Simulation summary

When Cr2WMoN4 (Cm) is calculated with LAK (remark: doubtful: this method may have relaxed the cell to another structure than the given one), the cell volume per atom is 9.5 A^3/atom.
When magnesium germanide (Fm-3m) (at the lattice parameters of Mg2Sn) is calculated with PET-MAD-S 1.6+D3(BJ) (machine-learned potential), the modulus of rigidity (Hill average) is 29.33 GPa, the aggregate Young's modulus Y (VRH) is 64.97 GPa, the stiffness matrix element C11 is 76.05 GPa, the stiffness matrix element C12 is 3.37 GPa, the stiffness matrix element C44 is 25.41 GPa and the Poisson's ratio νH in the Hill approximation is 0.108. Experimentally, unstrained Mg2Ge (Fm-3m) has a shear modulus of 46.8 GPa (Voigt average from measured stiffnesses), a C11 of 117.9 GPa (sound velocities), a C12 of 23 GPa (single crystal, 298 K, adiabatic) and a C44 of 46.5 GPa.
When Sc2GaN3 (P-3m1) ((0001) plane strained biaxially by +0.5%) is calculated with PET-OMAD-S (machine-learned potential), the cell volume per atom is 10.6 A^3/atom.
We ran PBE+D3(BJ) on indium(III) sulfide (R-3m) ((0001) plane strained biaxially by +0.75%) and found that its wavenumber of the lowest-lying optical phonon at the Brillouin zone centre (negative if imaginary) is -86.31 cm⁻¹.
We ran SCAN on TiYSc2O6 (R32) and found that its calculated energy band gap is 0.86 eV.
When Ag4TiSe2S2 (P-421m) is calculated with DFT-r2SCAN, the calculated Eg^dir is 1.758 eV.
When InAlO3 (Cm) (uniaxial strain ∥ [001]: -1.5%) is calculated with DFT-PBE, the a is 12.26 angstrom, the b lattice parameter is 3.132 angstrom, the unit-cell parameter c is 6.373 angstrom, the density ρ is 5.374 g/cm³, the mean NN distance is 1.915 angstrom and the shortest bond length from Al to its first coordination sphere is 1.818 angstrom.
When cadmium hexafluorozirconate (R-3m) is calculated with DFT-PBEsol (remark: doubtful), the hole eff. mass (directional harmonic avg.) is 2.464 m_0.
We ran DFT-PBEsol on copper nickel tin sulfide (Fmm2) and found that its density ρ is 4.891 g/cm³, its mean NN distance is 2.233 angstrom, its a is 7.476 angstrom, its b lattice parameter is 7.485 angstrom, its unit-cell parameter c is 10.50 angstrom and its average distance from the Ni site to its 4 nearest neighbors is 2.176 angstrom.
We ran RPBE on L21 Co2VSi and found that its density of states within about 0.2 eV of the Fermi energy is 0.786 states/eV per atom, its mean Fermi velocity ⟨vF⟩ is 2.076 10⁵ m/s, its spin polarization near the Fermi level is 80.70 % and its largest local magnetic moment (spin contribution) is 1.102 Bohr magnetons.
When aluminum tantalate (Cmc21) is calculated with DFT-PBEsol, the calculated energy band gap is 3.19 eV.
When Ta5NbN6 (Imm2) is calculated with PET-OMat-S (machine-learned potential), the wavenumber of the lowest-lying optical phonon at the Brillouin zone centre (negative if imaginary) is 150.4 cm⁻¹.
We ran GFN1-xTB (tight binding) on SiGe7 (Amm2) (+1% uniaxial strain along [010]) and found that its cell volume per atom is 24.2 A^3/atom.
We ran PET-OMAD-S (machine-learned potential) on SrHg4S5 (R-3m) and found that its cell volume per atom is 21.4 A^3/atom.
When Mn3SnP (R-3m) is calculated with DFT-PBE, the formation energy is 0.03 eV atom⁻¹.
We ran DFT-HSE06 on BaCaZrTiO6 (F-43m) (at the lattice parameters of SrCaZrTiO6) and found that its calculated energy band gap is 3.98 eV.
When Pb2SeTe (R-3m) ((0001) plane strained biaxially by -1%) is calculated with DFT-PBE (remark: without LO-TO splitting), the highest Γ-point phonon frequency is 120 cm⁻¹.
We ran WC on Li2ZnSnS4 (I-42m) and found that its calculated Eg^dir is 1.623 eV. Experiment gives Li2ZnSnS4 (Pc) a band gap of 2.87 eV (powder, diffuse reflectance).
When PtCu2 (P-3m1) (+1.5% biaxial strain in the (0001) plane, other dimensions held) is calculated with PET-MAD-S 1.6 (machine-learned potential), the wavenumber of the lowest-lying optical phonon at the Brillouin zone centre (negative if imaginary) is 81.87 cm⁻¹.
We ran DFT-PBEsol on GaBSb2 (R3m) and found that its formation energy is 0.28 eV atom⁻¹.
We ran revTPSS on Hg8STe7 (Pmmm) (remark: doubtful: it includes the strain energy of another functional's geometry) and found that its formation energy is -0.01 eV atom⁻¹.
When YGaN2 (P-4m2) is calculated with DFT-PBE, the density ρ is 5.182 g/cm³, the mean NN distance is 2.091 angstrom, the a is 3.500 angstrom, the unit-cell parameter c is 4.882 angstrom and the average distance from the Y site to its 4 nearest neighbors is 2.232 angstrom.
We ran AM05+SOC on Pb2SbCl (P4/mmm) and found that its density of states within about 0.2 eV of the Fermi energy is 0.286 states/eV per atom.
We ran GFN1-xTB (tight binding) on Pb4SnSe5 (I4/mmm) and found that its cell volume per atom is 25.2 A^3/atom.